{"compound": "Ta₂MoSe₂Te₄", "space_group": "P3m1, no. 156", "method": "rev-vdW-DF2", "atomic volume [Å³ per atom]": 25.4}
{"compound": "C₁₀H₁₂P₂O₄", "space_group": "P1̄, no. 2", "method": "r²SCAN+D3(BJ)", "atomic volume [Å³ per atom]": 10.5}
{"compound": "ordered Ta₀.₂₅Nb₀.₇₅B", "space_group": "Pm3̄m, no. 221", "system": "[110] axis strained by +1.6%, remaining dimensions unchanged", "method": "PET-MAD-S 1.6 (machine-learned potential)", "strain energy [meV per atom]": 3.832, "axial stress under uniaxial loading (tensile positive) [GPa]": 6.181}
{"compound": "Te₂O₃F₂", "space_group": "P1̄, no. 2", "method": "r²SCAN+D3(BJ)", "photon energy at which the absorption coefficient reaches 10 μm⁻¹ [eV]": 4.170, "R(589 nm) [%]": 13.32, "real part of the complex refractive index at 589 nm": 2.150, "extinction coefficient at 589 nm": 0.000, "real part of the complex refractive index at 193 nm": 2.113, "extinction coefficient at 193 nm": 0.977}
{"compound": "La₂CuO₄", "space_group": "Cmce, no. 64", "system": "-1.5% biaxial strain parallel to (001)", "method": "r2SCAN", "atomic volume [Å³ per atom]": 13.5, "experimental value": "unstrained La2CuO4 (Cmce): volume = 13.58 Å³/atom (diffraction)"}
{"compound": "Fe₂Pd₂Ni₃", "space_group": "C2/m, no. 12", "system": "+1.6% biaxial strain parallel to (001)", "method": "PBEsol", "longest Fe bond length in the first coordination shell [Å]": 2.688, "out-of-plane strain normal to (001) [%]": -1.650}
{"compound": "V6C3N", "space_group": "R3", "method": "PET-MAD-S 1.6 (machine-learned potential)", "formation energy per atom [eV atom⁻¹]": -0.80}
{"compound": "La2NiGaO6", "space_group": "C2/m", "system": "spins ferromagnetic", "method": "vdW-DF2", "net magnetization [μB/atom]": 0.10}
{"compound": "NbPd₂Al", "space_group": "P4/mmm, no. 123", "method": "PET-OMat-S (machine-learned potential)", "remark": "without LO-TO splitting", "highest-frequency Γ mode without LO–TO splitting [cm-1]": 295}
{"compound": "Ni₃Pd₂Cu", "space_group": "P3̄m1, no. 164", "system": "at p = 3 GPa", "method": "PBEsol", "net magnetization [μB/atom]": 0.36}
{"compound": "hexagonal LiO", "space_group": "P63/mmc", "system": "-4.5% biaxial strain in the (10-10) plane", "method": "PET-MAD-S 1.6 (machine-learned potential)", "strain energy [meV per atom]": 21.89, "mean in-plane normal stress in the tension-positive convention [GPa]": -10.81}
{"compound": "NpH₃", "space_group": "P3̄m1, no. 164", "method": "r2SCAN", "net magnetization [μB/atom]": 0.00}
{"compound": "NaBe₄As₃", "space_group": "R3̄m, no. 166", "method": "SevenNet-l3i5 (machine-learned potential)", "G_Hill [GPa]": 20.79, "Hill-averaged Young's modulus [GPa]": 56.26, "elastic stiffness c11 [GPa]": 113.7, "elastic stiffness c12 [GPa]": 50.08, "elastic stiffness c13 [GPa]": 39.30, "elastic stiffness c33 [GPa]": 94.11}
{"compound": "MnIrCoAl", "space_group": "P4/nmm", "method": "PBEsol+DMFT", "largest screened d-shell local moment in the paramagnetic phase [Bohr magnetons]": 3.483, "maximum short-time (τ = 0) d-shell moment [Bohr magnetons]": 3.663}
{"compound": "CsCN", "space_group": "Cc, no. 9", "system": "at p = 0.5 GPa", "method": "HSE06", "atomic volume [Å³ per atom]": 30.9}
{"compound": "PbTi₂SnO₆", "space_group": "Fm3̄m, no. 225", "system": "at p = 4 GPa", "method": "HSE06", "atomic volume [Å³ per atom]": 11.8}